First-principles data

Calculations on the As$_{16}$S$_{17}$ (103) surface [P1] with r2SCAN+rVV10 yield a surface energy per unit area of 0.16 J/m².

Calculations on MoMnSr$_2$O$_6$ [I4/mmm] with DFT (r2SCAN) yield a maximum atomic magnetic moment μ$_{max}$ of 3.18 μ_B, a net magnetization of 0.31 T and an energetic preference for ferromagnetism over the lowest-lying alternative ordering of 59 meV per magnetic atom. Experimentally, MoMnSr2O6 (P21/c) has an ordered moment of 4.17 μB (for Mn, 1.8 K, neutron powder diffraction).

With r2SCAN+rVV10, we obtain for Al$_2$Mg$_3$Se$_6$ [R$\bar{3}$m] a net spin moment of 0.00 μB/atom.

With MPB, on r2SCAN with the gap of HSE06, we obtain for Cu2ZnIn2S5 [C2221] a smallest centre-to-centre separation of a waveguide pair at λ = 1310 nm of 1245 nm.

Calculations on scheelite-type YAsO4 [I41/a] with DFT (r2SCAN) yield a bulk modulus of 159 GPa. When YAsO4 (I41/a) is measured, the bulk modulus is 149 GPa (powder, 295 K, synchrotron XRD in a diamond-anvil cell).

Calculations on Nb$_3$P$_2$ [Pnma] with G₀W₀@r2SCAN yield a G0W0 electron lifetime at 2 eV of 6.6 fs, a G0W0 electron inelastic mean free path at 2 eV of 1.7 nm, a G0W0 electron inelastic mean free path at 5 eV of 0.5 nm, a G0W0 quasiparticle lifetime of holes 2 eV below the Fermi level of 7.5 fs and a G0W0 hole inelastic mean free path at 2 eV of 1.2 nm.

With DFT (r2SCAN), we obtain for CrTa$_7$ [R$\bar{3}$m] a crystallographic density D$_x$ of 15.62 g cm⁻³, an energy relative to competing phases of 66 meV per atom, an E$_{coh}$ of 7.34 eV atom⁻¹ and a DOS at the Fermi level of 1.02 per eV per atom.

Calculations on Ni$_4$La$_3$ [Cmcm] with r2SCAN+rVV10 yield a width of the photon-energy interval showing hyperbolic behaviour of 0.00 eV, a C*$_{ab}$ of 2, a lightness in CIE L*a*b* colour space of 80, a red–green coordinate a* of 0.00, a b* of 2 and a lowest principal plasma energy of 2.15 eV.

With DFT (r2SCAN), we obtain for CuZrGeAs [P4/nmm] a ratio of the two largest principal plasma energies (smaller/larger) of 1, a fraction of incident solar radiation absorbed by a flat surface of 47 %, a visible light transmission (VLT) at 10 nm film thickness of 22 %, a localised surface plasmon Q factor (−ε$_1$/ε$_2$) for 633 nm light of 0.00, a R(633 nm) of 49 % and a difference in %R between polarizations (λ = 633 nm) of 1 points.

Calculations on SnSi$_3$O$_8$ [Immm] with hybrid DFT (HSE06) yield a calculated minimum direct band gap of 5.70 eV.

Calculations on karrooite (magnesium dititanate) [Cmcm] with strained cells' stresses (r2SCAN+U) yield an input longitudinal modulus for the AMSET calculation of 283 GPa.

Calculations on TlKCl$_4$ [I4$_1$/a] with Boltzmann equation in r2SCAN+rVV10 yield a mean relative phonon linewidth at room temperature (dispersion-corrected r2SCAN) of 9.9 %.

With Boltzmann equation in r2SCAN, we obtain for Al$_2$Cu$_2$Te$_3$S [C2] a r2SCAN BTE coherent share of κ$_{lat}$ at room temperature of 0.87 %, a max-to-min anisotropy ratio of the phonon thermal conductivity at room temperature from r²SCAN BTE calculations of 1.22, a κ$_{lat}$ along the lowest-conductivity axis (T = 300 K, BTE, r²SCAN) of 6.26 W/mK, a r2SCAN BTE mode-averaged phonon linewidth normalized by frequency at room temperature of 1.82 % and an average lattice thermal conductivity at room temperature from the Boltzmann transport equation with r2SCAN of 6.92 W/mK.

Calculations on Ba(ClO3)2 [Fdd2] with r2SCANh yield a static dielectric constant of 6.4.

Calculations on UCaBa$_2$O$_6$ [P2$_1$/c] with DFT (r2SCAN) yield an average volume per atom of 16.4 Å3/atom.

With r2SCAN+rVV10, we obtain for the (101) surface of Hg5Pb [Pmmn] a surface energy per unit area of 0.50 J/m².

With DFT (r2SCAN), we obtain for AlHf$_2$C MAX phase [P6$_3$/mmc] a width of the photon-energy interval showing hyperbolic behaviour of 0.00 eV, a C*$_{ab}$ of 5, a lightness in CIE L*a*b* colour space of 71, a red–green coordinate a* of 3, a b* of 4 and a lowest principal plasma energy of 2.36 eV.

With DFT (r2SCAN), we obtain for Sc4GaS3 [Cmmm] (spin-orbit: if heavy) a ρ(300 K) for 8 nm × 8 nm wire (r2SCAN, SOC-corrected where applicable) of 38.7 μΩ·cm.

With r2SCANh, we obtain for double perovskite InBa$_2$SbO$_6$ a calculated minimum direct band gap of 2.64 eV, a calculated E$_{gap}$ with SO coupling of 2.64 eV, a crystallographic density D$_x$ of 7.14 g cm⁻³ and an energy relative to competing phases of -78 meV per atom. In experiments on InBa2SbO6 (tetragonal), the density is 7.33 g/cm³.

With the Boltzmann equation for a metal (r2SCAN, scaled by Ziman's formula, with PBEsol's spin-orbit correction), we obtain for HfZrGe4 [Amm2] a phonon contribution to the resistivity at 77 K from Ziman's formula with the r2SCAN functional and any spin-orbit coupling (SOC) correction of 4.25 μΩ·cm.

Calculations on AlGaSb$_2$ [R3m] with Boltzmann equation in r2SCAN+rVV10 yield a r2SCAN BTE coherent share of κ$_{lat}$ at room temperature of 0.13 %, a max-to-min anisotropy ratio of the phonon thermal conductivity at room temperature from r²SCAN BTE calculations of 1.09, a κ$_{lat}$ along the lowest-conductivity axis (T = 300 K, BTE, r²SCAN) of 38.05 W/mK, a r2SCAN BTE mode-averaged phonon linewidth normalized by frequency at room temperature of 0.39 % and a r²SCAN+rVV10 κ$_l$,avg at room temperature of 40.2 W/mK.

With Meep, on r2SCAN with the gap of HSE06, we obtain for thiospinel manganese thiochromite (gap: HSE06) a reticle-induced offset in best focus between two pitches of 5.8 nm and a photomask dense-line image contrast of 97.2 %.

With DFT (r2SCAN), we obtain for diamond-cubic germanium an electronic dielectric permittivity ε$_{el}$ (r2SCAN meta-GGA) of 17.52. Experimentally, it has an electronic permittivity of 16 (diamond, 298 K).

Calculations on the Sn$_2$OF$_5$ (001) surface [C2/m] with r2SCAN+rVV10 yield a surface energy per unit area of 0.39 J/m².